DFT results

crystal  symmetry  system  functional  magnetic moment per atom [μB per atom]  experimental value
BaZrNi10  P6/mmm  -  AM05  0.26  -
Ta<sub>4</sub>Co<sub>6</sub>RhCu  Cm  -  DFT-r2SCAN  0.73  -
LiCdNiF6  #163  -  DFT-r2SCAN  0.00  -
L12 Fe<sub>3</sub>Ni  -  -  DFT-PBE  1.66  -
KCoF<sub>3</sub>  P4/mmm  uniaxially strained by -3% along [100]  HSEsol  0.00  -
SnReS<sub>3</sub>Se  P3m1  -  vdW-DF  0.15  -
AgCrSe<sub>2</sub>  R3m  (0001) plane strained biaxially by +0.5%  PBE0  0.75  unstrained AgCrSe2 (hexagonal delafossite-type, polar R3m): saturation moment per atom = 0.7 μB (single crystal, in a saturating field, pulsed-field magnetization)
La<sub>2</sub>LuFeO<sub>6</sub>  P4/mmm  at 5 gigapascals  rVV10  0.22  -